Simulation summary

When a neutral Al-on-Ti antisite (6-fold site) in Hf2Ti3Al2C3 (R-3m) (40-atom cell) is calculated with DFT (PBEsol), the DOS near E_F (about ±0.4 eV) is 0.323 states/eV per atom.

When YRh₂As₂ (P4/nmm) is calculated with AM05 (remark: doubtful: it includes the strain energy of another functional's geometry), the heat of formation is -0.9 eV per atom.

We ran rVV10 on a neutral Ni monovacancy (V(Ni)) in NiCuAl₄ (P-3m1) (simulation box of 24 atoms) and found that its DOS near E_F (about ±0.4 eV) is 0.390 states/eV per atom.

We ran r2SCAN meta-GGA on Sc₂PdCu (P4/mmm) and found that its cell volume per atom is 17 Å³/atom.

When a neutral Ag monovacancy (V(Ag)) (next to 11 Ag and 1 Ir) in IrAg₈ (I4/mmm) (simulation box of 27 atoms) is calculated with r2SCAN meta-GGA, the average nearest-neighbor outward relaxation at the defect site is -0.027 Å and the maximum host-atom displacement is 0.067 Å.

When In substituting for Sn (In(Sn)) in Na₂CdSnBr₆ (R3) (sublattice concentration 1/4) is calculated with HSE06 hybrid DFT, the calculated largest gap near E_F is 1.049 eV, the calculated HOMO-LUMO gap is 0.831 eV, the total spin moment per cell is 1 μ_B and the max. atomic spin moment m_s is 0.365 μ_B.

We ran DFT-LDA on a neutral Si monovacancy (V(Si)) in YNi₂SiP (I4mm) (25-atom supercell, elemental reference states) (remark: doubtful: it includes the strain energy of another functional's geometry) and found that its defect formation enthalpy ΔH_f is 3.3 eV.

When the (11-20) surface of LaCrAs2 (R-3m) (4.0 Å film) is calculated with r²SCAN+rVV10, the surface energy σ is 1.1 J/m2.

When the Y₂NiF₈(1 1 0) surface (C2/m) (t_film = 11.0 Å) is calculated with SOGGA, the ionization energy is 5.4 eV.

When the (110) surface of Y8IrZn2 (C2/m) (14.5 Å film) is calculated with N12, the DOS near E_F (about ±0.2 eV) is 1.068 states/eV per atom.

When a neutral Au vacancy (site 2 of 2) in Sr2Au6AgZn (C2/m) (30-atom cell) is calculated with DFT (PBEsol), the DOS near E_F (about ±0.4 eV) is 0.370 states/eV per atom.

When the K₂NaI₃(1 0 0) surface (Immm) (t_film = 7.2 Å) is calculated with PBEsol+D3(BJ), the ionization energy is 5.2 eV.

We ran r2SCAN meta-GGA on Al substituting for Sn in Zr5Pb3Sn (P63/mcm) (1 in 4) and found that its ΔE_sub is 0.0 eV.

We ran r2SCAN meta-GGA on the KBaBi(11-20) surface (P6₃/mmc) (t_film = 12.1 Å) and found that its surface energy σ is 0.4 J/m2.

When CsB3H3 (Fm-3m) is calculated with r2SCAN meta-GGA, the a-axis length is 9.564 Å. Experiment gives it a = 9.564 Å (diffraction).

We ran HISS on the (100) surface of YFe4Si2 (P42/mnm) (3.5 Å film) and found that its DOS near E_F (about ±0.2 eV) is 0.259 states/eV per atom and its max. atomic spin moment m_s is 3.092 μ_B.

We ran MS-PBEl on the BaPdSn(0 0 1) surface (P2₁3) (t_film = 10.6 Å) and found that its electron work function is 3.1 eV.

We ran HSE03 on C substituting for N (C(N)) in LaN₂ (I4/mmm) (doped with 6.25% carbon) and found that its DOS near E_F (about ±0.4 eV) is 0.458 states/eV per atom.

We ran HSE06+D3 on a freestanding sheet of Sb₂OSSe (C2/m) (layer count 1) and found that its calculated lowest direct bandgap is 2.606 eV.

When a neutral Pd vacancy (site 5 of 5) in MoPd12Au3 (P4/mmm) (32-atom cell) is calculated with DFT (PBEsol), the DOS near E_F (about ±0.4 eV) is 1.091 states/eV per atom.

When CaPuO₄ (R-3m) is calculated with HSE06 hybrid DFT, the magnetic moment per atom is 0.3 Bohr magnetons per atom.

We ran optB88-vdW on the Y₄Rh₂Au(10-11) surface (R-3m) (t_film = 12.4 Å) and found that its DOS near E_F (about ±0.2 eV) is 0.767 states/eV per atom.

When a neutral H interstitial defect (Hᵢ) in K₂Na₂SSe (P4mm) (simulation box of 24 atoms) is calculated with PBEsol+D3(BJ), the total spin moment per cell is 1 μ_B and the max. atomic spin moment m_s is 0.196 μ_B.

When a sheet of ZnPS3 (P-1) (2 layers) is calculated with r²SCAN+D3(BJ), the cleaving energy is 0.3 J/m2.